Compound & Space group & System & Method & Result & observed \\
\hline
face-centered cubic Zn & - & without spin polarization & r2SCAN & volume 14 Å³/atom & Zn (P63/mmc): volume = 15.21 Å³/atom (diffraction) \\
orthorhombic CrSF & Pmmn, #59 & - & r2SCAN+rVV10 & formation energy -1.8 eV/atom & - \\